Computed values

Formula	Space group	System	Theory	Computed band gap [eV]	measured
MgSn₃O₄	Pmm2	-	HSE06	0.91	-
PdNiSi₂	-	(010) surface slab, ~11 Å thick, indexed on the ordered crystal's axes, outermost Si replaced by Sn	PBE	0.00	-
SiAl₂	P-3m1	(10-10) surface, 17.2 Å thin film	PBE	0.00	-
ordered HgS₀.₅Se₀.₅	P3m1	(11-20) surface, 6.4 Å thin film	HSEsol	2.01	-
beta-Si₃N₄	-	(0001) surface, 4.4 Å thin film	PBE	1.25	bulk Si3N4 (γ, spinel, Fd-3m): band gap = 5.05 eV
Ag₅PS₄	Cmc2₁	-	HSE06+D3(BJ)-ATM	1.74	-
Co₂ZrSi₂	I4/mmm	-	optB86b-vdW	0.00	-
R-Nb₂O₅	-	-	GLLB-SC	4.69	Nb2O5 (Pbam): band gap = 3.35 eV (powder, diffuse reflectance)
rock-salt ScN	-	(001) surface, 18.0 Å thin film	HSE06	0.86	bulk ScN (Fm-3m): band gap = 0.9 eV
CrB-type ScSi	-	(100) surface, 7.9 Å thin film	PBEsol	0.00	bulk ScSi (Cmcm): band gap = 0 eV (metallic, no gap)
HfTiN	Cmmm	(010) surface, 11.2 Å film	PBEsol	0.00	-
Bi₂Te₂Se	R-3m	isolated sheet, 1L	HSE06@PBE	1.38	Bi2Te2Se (R-3m): band gap = 0.3 eV (n-type)